Simulation summary

CaO was studied in PBE, where its cell length a equals 4.826 Å. Experimentally, it has a = 4.81 Å (face-centred cubic).
L12 ZrRh<sub>3</sub> (Pm-3m) was studied in r2SCAN0, where its T<sub>D</sub> equals 479 K. In experiments on it, the Debye temperature is 436 K (calorimetric).
Tl3VS4 (I-43m) was studied in PBEsol, where its cell length a equals 7.443 Å. Experiment gives it a = 7.497 Å (cubic).
Within vdW-DF2, CeB<sub>4</sub> (P4/mbm) is found to have a Ce spin moment of 0.38 μ_B.
AuBe5-type ZrNi<sub>5</sub> (F-43m) was studied in rVV10, where its cell length a equals 6.742 Å. Measurements on it find a = 6.71 Å (powder X-ray diffraction).
Within r2SCANh, CsInTe<sub>2</sub> (C2/c) is found to have a ΔH<sub>f</sub> of -0.98 eV per atom.
ZnSO<sub>4</sub>·7H<sub>2</sub>O (P2<sub>1</sub>2<sub>1</sub>2<sub>1</sub>) was studied in r2SCAN+D3, where its shear modulus of a randomly oriented polycrystal equals 11.4 GPa, its E (polycrystalline average) equals 30.2 GPa, its ν<sub>iso</sub> equals 0.328, its elastic modulus C<sub>11</sub> equals 41.1 GPa, its elastic modulus C<sub>12</sub> equals 24.6 GPa and its elastic modulus C<sub>13</sub> equals 24.0 GPa.
K<sub>4</sub>Nb<sub>6</sub>O<sub>17</sub> (Pna2<sub>1</sub>) was studied in r2SCAN+rVV10, where its volume per atom equals 15.3 Å³/atom. In experiments on it, the volume is 15.55 Å³/atom (diffraction).
GdNi (Cmcm) was studied in optB88-vdW (remark: in its own antiferromagnetic order), where its magnetic moment per atom equals 0.00 Bohr magnetons per atom. Measurements on it find a saturation moment per atom of 3.7 μB (bulk magnetization).
Within revPBE+D3, LaB6 (Pm-3m) is found to have a shear modulus of a randomly oriented polycrystal of 139 GPa, an E (polycrystalline average) of 332 GPa, a ν<sub>iso</sub> of 0.195, an elastic modulus C<sub>11</sub> of 496 GPa, an elastic modulus C<sub>12</sub> of 23.8 GPa and an elastic modulus C<sub>13</sub> of 23.8 GPa. Experiment gives LaB6 (Pm-3m) a Young's modulus of 479 GPa (CaB6 type), a Poisson's ratio of 0.2, a C11 of 474 GPa (single crystal, 200 K, ultrasonic) and a C12 of 18 GPa (single crystal, 200 K, ultrasonic).
matlockite-type PbBrF was studied in r2SCAN, at 300 K with vibrations, where its volume per atom equals 23.2 Å³/atom. Experimentally, PbBrF (P4/nmm) has a volume of 22.10 Å³/atom (diffraction).
rock-salt VO (Fm-3m) (on the r2SCAN+U structure) was studied in HSE06, where its calculated E<sub>g</sub>^dir equals 3.63 eV.